| Compound | Space group | Method | Result | experiment |
|---|---|---|---|---|
| Rh (elemental rhodium) | Fm-3m, cubic | AM05 | isotropic shear modulus 177 GPa; isotropic Young's modulus 444 GPa; isotropic Poisson's ratio 0.252; elastic constant C11 475 GPa; elastic constant C12 211 GPa; elastic constant C13 211 GPa | shear modulus = 147 GPa (fcc, 298 K, annealed), Young's modulus = 386 GPa (fcc), Poisson's ratio = 0.26 (fcc, 293 K), C11 = 413 GPa (fcc, 300 K), C12 = 194 GPa (fcc, 300 K) |
| cubic thorium(IV) oxide | - | r2SCAN+rVV10, corrected for spin-orbit coupling | calculated least direct gap 4.94 eV | band gap = 5.75 eV |
| YNi$_2$B$_2$C (yttrium nickel borocarbide) | I4/mmm, tetragonal | BLYP | elastic constant C33 243 GPa; elastic constant C44 55.5 GPa; elastic constant C66 107 GPa | C33 = 256.1 GPa (77 K, ultrasonic phase method), C44 = 64.3 GPa (77 K, ultrasonic phase method), C66 = 140 GPa (77 K, ultrasonic phase method) |
| CaCuP$_2$O$_7$ | P2$_1$/c, monoclinic | HSE06 | volume 12 Å³ per atom | volume = 11.77 Å³/atom (diffraction) |
| rhenium silicide Re$_4$Si$_7$ | Cm, monoclinic | r2SCANh | volume 14 Å³ per atom | - |
| rock-salt palladium monohydride | - | HSE06 | volume 9 Å³ per atom | volume = 8.12 Å³/atom (diffraction) |
| hcp Tc | P63/mmc | PBEsol | isotropic shear modulus 149 GPa; isotropic Young's modulus 388 GPa; isotropic Poisson's ratio 0.302; elastic constant C11 531 GPa; elastic constant C12 250 GPa; elastic constant C13 197 GPa | shear modulus = 123 GPa (hcp, polycrystal, 298 K), Young's modulus = 318 GPa (hcp, polycrystal, 298 K), Poisson's ratio = 0.31 (hcp) |
| calcite-type cadmium(II) carbonate | - | LAK | bulk modulus 108 GPa | bulk modulus = 97 GPa (calcite structure, powder, 300 K, high-pressure energy-dispersive XRD) |